Calculated properties

* MnNiO2 in Cmmm, at 4 GPa: LDA computed energy gap 0.00 eV
* Mg2Y3Sc in P4/mmm, +1.5% uniaxial strain along [100]: r²SCAN computed energy gap 0.00 eV
* TaWTi intermetallic in Amm2, No. 38: SG4 (remark: doubtful: it includes the strain energy of another functional's geometry) heat of formation -0.01 eV per atom
* delafossite CuGaO2 in R-3m, No. 166, (10-10) biaxial strain, ε = -0.5%: r²SCAN (remark: without LO-TO splitting) highest phonon wavenumber at q = 0 (without LO–TO splitting) 736 cm^-1; vs observed: unstrained CuGaO2 (rhombohedral delafossite, R-3m): highest zone-centre phonon = 729 cm⁻¹ (Raman spectroscopy)
* L12 CrPd3, under +4.5% shear between [110] and [001]: GGA-PBEsol (remark: not the ground state) lowest ω_opt(Γ) (< 0 if imaginary) 140.2 cm^-1
* In2AlGaSe4 (indium aluminum gallium selenide) in P1, No. 1, (001) biaxial strain, ε = -1.6%: r²SCAN ε_∞ (isotropic average) 8.771, isotropically averaged refractive index n(λ → ∞) 2.962
* Sr2Mg2PdPtSi4 in C222, No. 21: WC density of states N(E) averaged over approximately E_F ± 0.2 eV 0.332 states/eV per atom
* SrV2O6 (strontium vanadium oxide) in C2/m, No. 12: CHGNet 0.3.0 (machine-learned potential) lowest ω_opt(Γ) (< 0 if imaginary) 57.23 cm^-1
* CsYIn2I4Br2 in P1: r²SCAN0 computed minimum direct band gap 3.972 eV
* RbK3Zn2Se4 (rubidium potassium zinc selenide) in Cm, No. 8: r²SCAN lowest ω_opt(Γ) (< 0 if imaginary) 63.00 cm^-1, ε_∞ (isotropic average) 3.947, isotropically averaged refractive index n(λ → ∞) 1.987
* Ga3AlPAs3 in Amm2, No. 38: GGA-PBEsol average volume per atom 22.1 Å³/atom
* ZnSbSe2S in P-1, No. 2: r²SCAN+D3(BJ) average volume per atom 24.2 Å³/atom